First-principles data

DFT (r2SCAN) predicts that minrecordite (ZnCaC2O6) has a mass density of 3.498 g cm⁻³, a mean distance to the closest neighbouring atom of 1.475 Å, a lattice parameter along the a axis of 4.812 Å, a unit-cell parameter c of 16.01 Å and a mean distance between the zinc site and the 6 closest atoms of 2.100 Å. In the lab, ZnCaC2O6 (R-3) shows a density of 3.45 g/cm³ (minrecordite, given as specific gravity) and a = 4.818, c = 16.029 Å (minrecordite).
DFT (r2SCAN) gives RuPtP in F-43m (+1% biaxial strain in the (110) plane) a mass density of 12.43 g cm⁻³, a mean distance to the closest neighbouring atom of 2.405 Å, a min. Pt–1NN distance of 2.410 Å, a first-shell Pt bond distance (max.) of 2.433 Å and a strain component in the direction normal to (110) of -1.042 %.
DFT (r2SCAN) gives AlW6Ti in No. 123 a mass density of 15.51 g cm⁻³, a mean distance to the closest neighbouring atom of 2.729 Å, a lattice parameter along the a axis of 4.471 Å, a unit-cell parameter c of 6.310 Å and a mean distance between the titanium site and the 8 closest atoms of 2.721 Å.
DFT (r2SCAN) gives Ta3HfSi2Ge2 in No. 6 a mass density of 11.78 g cm⁻³, a mean distance to the closest neighbouring atom of 2.549 Å, a lattice parameter along the a axis of 5.067 Å, a lattice constant b of 3.788 Å, a unit-cell parameter c of 6.780 Å and a lattice parameter β (conventional cell) of 90.66 °.
DFT-PBEsol gives GaAlCs2S4 in No. 5 a mass density of 3.000 g cm⁻³, a mean distance to the closest neighbouring atom of 2.575 Å, a lattice parameter along the a axis of 12.48 Å, a lattice constant b of 7.382 Å, a unit-cell parameter c of 5.921 Å and a lattice parameter β (conventional cell) of 95.13 °.
hybrid DFT (HSE06) predicts that ScInN2 in No. 156 has a mass density of 5.563 g cm⁻³, a mean distance to the closest neighbouring atom of 2.154 Å, a lattice parameter along the a axis of 3.731 Å and a unit-cell parameter c of 18.61 Å.
DFT (r2SCAN) gives Mg3Pd2Zn in Cmmm a mass density of 6.024 g cm⁻³, a mean distance to the closest neighbouring atom of 2.729 Å, a lattice parameter along the a axis of 4.431 Å, a lattice constant b of 13.36 Å, a unit-cell parameter c of 3.269 Å and a mean distance between the palladium site and the 14 closest atoms of 2.940 Å.
DFT (r2SCAN) predicts that BaSn7P10 in P1 has a mass density of 4.439 g cm⁻³, a mean distance to the closest neighbouring atom of 2.562 Å, a lattice parameter along the a axis of 6.792 Å, a lattice constant b of 8.831 Å, a unit-cell parameter c of 8.883 Å and a mean distance between the tin site and the 4 closest atoms of 2.529 Å.
DFT (r2SCAN) gives NiPt2 in No. 12 a mass density of 17.75 g cm⁻³, a mean distance to the closest neighbouring atom of 2.659 Å, a lattice parameter along the a axis of 8.468 Å, a lattice constant b of 3.844 Å, a unit-cell parameter c of 5.410 Å and a lattice parameter β (conventional cell) of 107.4 °.
DFT (r2SCAN) gives Pd4NiRu in No. 38 a mass density of 11.27 g cm⁻³, a mean distance to the closest neighbouring atom of 2.677 Å, a lattice parameter along the a axis of 4.488 Å, a lattice constant b of 2.729 Å, a unit-cell parameter c of 14.08 Å and a mean distance between the ruthenium site and the 12 closest atoms of 2.746 Å.
DFT-PBEsol predicts that Au3Nb5 in No. 123 has a mass density of 12.79 g cm⁻³, a mean distance to the closest neighbouring atom of 2.789 Å, a lattice parameter along the a axis of 2.789 Å, a unit-cell parameter c of 17.61 Å and a mean distance between the niobium site and the 12 closest atoms of 2.909 Å.
DFT (r2SCAN) gives InZn2Y in No. 63 a mass density of 6.882 g cm⁻³, a mean distance to the closest neighbouring atom of 2.701 Å, a lattice parameter along the a axis of 4.550 Å, a lattice constant b of 10.70 Å, a unit-cell parameter c of 6.634 Å and a mean distance between the indium site and the 11 closest atoms of 3.034 Å.
DFT (r2SCAN) gives Ir5Pt3Ni2 in Cm (Cm order with 50% unlike pairs) a mass density of 19.90 g cm⁻³, a mean distance to the closest neighbouring atom of 2.606 Å, a lattice parameter along the a axis of 21.76 Å, a lattice constant b of 2.718 Å, a unit-cell parameter c of 4.706 Å and a lattice parameter β (conventional cell) of 93.99 °.
DFT (r2SCAN) predicts that CdHg3S4 in R3m has a mass density of 6.729 g cm⁻³, a mean distance to the closest neighbouring atom of 2.563 Å, a lattice parameter along the a axis of 4.192 Å, a unit-cell parameter c of 40.99 Å and a mean distance between the sulfur site and the 4 closest atoms of 2.565 Å.
hybrid DFT (HSE06) predicts that Sn2PbSrO6 in No. 125 has a mass density of 7.820 g cm⁻³, a mean distance to the closest neighbouring atom of 2.166 Å, a lattice parameter along the a axis of 5.691 Å and a unit-cell parameter c of 8.237 Å.
rev-vdW-DF2 predicts that As4SeO7 in No. 2 has a mass density of 4.002 g cm⁻³, a mean distance to the closest neighbouring atom of 1.796 Å, a lattice parameter along the a axis of 6.835 Å, a lattice constant b of 7.289 Å, a unit-cell parameter c of 8.625 Å and an As-site bond distance averaged over the first neighbor shell of 1.805 Å.
DFT (r2SCAN) gives AuPd3Lu in No. 1 (ordered P1 structure with 39% unlike-atom pairs) a mass density of 13.48 g cm⁻³, a mean distance to the closest neighbouring atom of 2.810 Å, a lattice parameter along the a axis of 4.985 Å, a lattice constant b of 5.007 Å and a unit-cell parameter c of 7.638 Å.
DFT (r2SCAN) predicts that BaNbSb2 in R-3m has a mass density of 6.528 g cm⁻³, a mean distance to the closest neighbouring atom of 3.010 Å, a lattice parameter along the a axis of 4.183 Å, a unit-cell parameter c of 23.85 Å and a mean distance between the antimony site and the 3 closest atoms of 2.874 Å.
DFT (r2SCAN) predicts that H4NiNBr3 in No. 173 has a mass density of 3.582 g cm⁻³, a mean distance to the closest neighbouring atom of 1.666 Å, a lattice parameter along the a axis of 7.349 Å, a unit-cell parameter c of 6.274 Å and a mean distance between the nickel site and the 6 closest atoms of 2.556 Å.
DFT (r2SCAN) predicts that Al6Cu5Pt in No. 65 has a mass density of 7.104 g cm⁻³, a mean distance to the closest neighbouring atom of 2.546 Å, a lattice parameter along the a axis of 4.212 Å, a lattice constant b of 12.59 Å, a unit-cell parameter c of 5.947 Å and a mean distance between the copper site and the 8 closest atoms of 2.570 Å.
DFT-PBEsol gives Ni4EuSb2 in No. 166 a mass density of 8.879 g cm⁻³, a mean distance to the closest neighbouring atom of 2.563 Å, a lattice parameter along the a axis of 4.131 Å, a unit-cell parameter c of 23.93 Å and a mean distance between the europium site and the 14 closest atoms of 3.405 Å.
r2SCAN+D3(BJ) gives Ta4Se3S5 in No. 8 (ordered Cm structure with 50% unlike-atom pairs) a mass density of 7.429 g cm⁻³, a mean distance to the closest neighbouring atom of 2.489 Å, a lattice parameter along the a axis of 11.79 Å, a lattice constant b of 6.813 Å, a unit-cell parameter c of 7.342 Å and a lattice parameter β (conventional cell) of 121.8 °.
r2SCAN+rVV10 predicts that P2Se in No. 164 has a mass density of 3.974 g cm⁻³, a mean distance to the closest neighbouring atom of 2.424 Å, a lattice parameter along the a axis of 3.502 Å, a unit-cell parameter c of 16.63 Å and a P-site bond distance averaged over the first neighbor shell of 2.650 Å.
DFT-PBEsol predicts that GeMgSe2 in Cmc21 has a mass density of 4.200 g cm⁻³, a mean distance to the closest neighbouring atom of 2.592 Å, a lattice parameter along the a axis of 4.025 Å, a lattice constant b of 14.49 Å, a unit-cell parameter c of 6.910 Å and a mean distance between the germanium site and the 5 closest atoms of 2.784 Å.
DFT-PBEsol predicts that CrTlF6 in R-3 has a mass density of 4.833 g cm⁻³, a mean distance to the closest neighbouring atom of 1.895 Å, a lattice parameter along the a axis of 5.388 Å, a unit-cell parameter c of 15.19 Å and a mean distance between the chromium site and the 6 closest atoms of 1.775 Å.
DFT-PBEsol gives SnPd2U2 in No. 127 a mass density of 12.74 g cm⁻³, a mean distance to the closest neighbouring atom of 2.818 Å, a lattice parameter along the a axis of 7.430 Å, a unit-cell parameter c of 3.815 Å and a mean distance between the palladium site and the 9 closest atoms of 2.896 Å. In experiments on it, a = 7.603 Å (X-ray diffraction).
DFT (r2SCAN) gives W7Si in No. 69 a mass density of 17.61 g cm⁻³, a mean distance to the closest neighbouring atom of 2.706 Å, a lattice parameter along the a axis of 6.296 Å, a lattice constant b of 6.297 Å, a unit-cell parameter c of 12.51 Å and a mean distance between the tungsten site and the 8 closest atoms of 2.720 Å.
DFT (r2SCAN) gives Cd3Au4Ti2 in No. 164 a mass density of 12.45 g cm⁻³, a mean distance to the closest neighbouring atom of 2.826 Å, a lattice parameter along the a axis of 4.634 Å, a unit-cell parameter c of 8.755 Å and a mean distance between the titanium site and the 14 closest atoms of 3.048 Å.
DFT (r2SCAN) gives RhLuNaSb in No. 93 a mass density of 8.390 g cm⁻³, a mean distance to the closest neighbouring atom of 2.895 Å, a lattice parameter along the a axis of 7.368 Å and a unit-cell parameter c of 6.164 Å.
DFT (r2SCAN) predicts that InPdAu2 in No. 139 has a mass density of 14.57 g cm⁻³, a mean distance to the closest neighbouring atom of 2.819 Å, a lattice parameter along the a axis of 3.987 Å, a unit-cell parameter c of 8.822 Å and a mean distance between the palladium site and the 12 closest atoms of 2.922 Å.
DFT (r2SCAN) gives Heusler TiFe2Sn in Fm-3m a mass density of 8.576 g cm⁻³, a mean distance to the closest neighbouring atom of 2.596 Å, a lattice parameter along the a axis of 5.996 Å and a mean distance between the tin site and the 8 closest atoms of 2.596 Å. When it is measured, a = 6.074 Å (diffraction).
DFT (r2SCAN) predicts that W2Hf5 in No. 166 has a mass density of 14.86 g cm⁻³, a mean distance to the closest neighbouring atom of 2.848 Å, a lattice parameter along the a axis of 4.849 Å, a unit-cell parameter c of 20.74 Å and a mean distance between the hafnium site and the 8 closest atoms of 2.990 Å.